First-principles data

According to r²SCAN, a (110)-oriented surface of D03 Fe3Ni has a surface energy of 2.34 J/m².
According to r2SCAN+rVV10, GeSe3S in #144 has an energy of formation of -0.17 eV per atom.
At the r²SCAN level, YMo3O6 in #12 shows a shear modulus of 68 GPa and a Young's modulus of 179 GPa.
At the PBEsol level, a (10-10)-oriented surface of Re3Si in #167 shows a surface energy of 2.55 J/m².
According to the RPA on the volume (on r2SCAN's orbitals), Co2MnO5(OH) in #8 has a volume by the RPA of 8.48 Å³ per atom.
At the r2SCAN+rVV10 level, Bi2TeSe5 in #6 shows a density of 7.40 g/cm³, an energy above competing phases of 118 meV/atom, a cohesive energy of 2.80 eV/atom and a states at Fermi level of 0.26 per eV per atom.
At the derived from diffusion Monte Carlo on cohesion (with LDA's fixed nodes) and from the RPA on formation and cohesion (on r2SCAN's orbitals) level, Ca2Si in #225 shows a shortfall of the RPA's cohesive energy of 0.22 eV per atom.
At the HSE06 level, Ni2O(SO4) in #141 (remark: the magnetic order is undecided) shows a largest atomic moment of 1.71 μB, a magnetisation of 0.00 T and a lead of parallel spins over the best other order of -1 meV per magnetic atom.
According to r2SCAN+rVV10, Cd2AlAsS2 in Imm2 has an energy of formation of -0.76 eV per atom.
At the r²SCAN level, La2YRhO6 in #124 shows a net moment of 0.00 μB per atom.
According to r²SCAN, ZrMnB4 in #191 has a largest atomic moment of 2.90 μB, a magnetisation of 0.00 T, a size of the spin polarisation at Fermi level of 0.00 % and a lead of parallel spins over the best other order of -18.5 meV per magnetic atom.
At the r2SCAN+U level, CaNiMoO4(O2) in #2 shows a density of 4.57 g/cm³ and an energy above competing phases of 63 meV/atom.
At the r2SCAN+U level, CuFeO2 in #2 shows an energy of formation of -1.08 eV per atom. In experiments on CuFeO2 (R-3m), the formation enthalpy is -127.3 kcal/mol (single crystal, 298 K).
At the r²SCAN level, Sr2AlS3 in #13 shows a density of 3.14 g/cm³, an energy above competing phases of 112 meV/atom and a cohesive energy of 4.59 eV/atom.
According to r²SCAN, L12 TiPd3 has a bulk modulus of 199 GPa.
According to r2SCAN+rVV10, Zr2PtSb4 in C2/m has a volume of 23.3 Å³ per atom.
At the r²SCAN level, CoRu3 in P-3m1 shows a shear modulus of 141 GPa and a Young's modulus of 365 GPa.
According to r²SCAN, BaHf5Sn3 in #59 has a density of 10.43 g/cm³, an energy above competing phases of 67 meV/atom, a cohesive energy of 5.23 eV/atom and a states at Fermi level of 0.56 per eV per atom.
According to r²SCAN, Fe4CoIr3 in #229 has a largest atomic moment of 3.31 μB, a magnetisation of 1.96 T, a size of the spin polarisation at Fermi level of 78 % and a lead of parallel spins over the best other order of 41 meV per magnetic atom.
According to r²SCAN, a (041)-oriented surface of WMo2B2 in #65 has a surface energy of 3.05 J/m².
At the r2SCAN+rVV10 level, Zn3Fe2Ga4Te12 in #121 shows an energy of formation of -0.33 eV per atom.
According to r²SCAN, CaTa2Ni4 in #12 has a calculated band gap of 0.00 eV.
According to r2SCAN+U, Cs2LiCu3F12 in #166 has a bulk modulus of 53 GPa.
According to r²SCAN, NiRh7S12 in #1 has a density of 6.18 g/cm³, an energy above competing phases of 22 meV/atom, a cohesive energy of 4.49 eV/atom and a states at Fermi level of 0.15 per eV per atom.
At the G0W0 from r2SCAN level, LiScGeS4 in P4122 shows a calculated excess of the least direct gap over the band gap by G0W0, before the exciton of 0.03 eV.
At the r2SCAN+U level, MnO in P63/mmc shows an energy of formation of -1.95 eV per atom. Measurements on MnO (cubic, Fm-3m) find a formation enthalpy of -385.1 kJ/mol (298 K).
According to r²SCAN, ThFeCH in #47 has a largest atomic moment of 2.14 μB, a magnetisation of 0.00 T, a size of the spin polarisation at Fermi level of 0.00 % and a lead of parallel spins over the best other order of -210 meV per magnetic atom.
According to r²SCAN, Pt2ThO4 in I41/a has an energy of formation of -1.96 eV per atom.
According to r²SCAN, cubic ZrO2 in Fm-3m has a density of 6.21 g/cm³, an energy above competing phases of 56 meV/atom and a cohesive energy of 7.48 eV/atom. In the lab, it shows a density of 6.09 g/cm³ (cubic, approximate). In the lab, ZrO2 (phase not stated) shows a cohesive energy of 7.7 eV per atom (heat of atomization, solid oxide).
At the r²SCAN level, CuZn3O3 in #18 shows a density of 6.23 g/cm³, an energy above competing phases of 82 meV/atom, a cohesive energy of 3.72 eV/atom and a states at Fermi level of 0.03 per eV per atom.
According to r²SCAN, TlRuO4 in #3 has a net moment of 0.07 μB per atom.
At the r2SCAN+rVV10 level, PBr5 in P4/nmm shows a volume of 33.9 Å³ per atom. Experiment gives PBr5 (Pbcm) a volume of 32.83 Å³/atom (diffraction).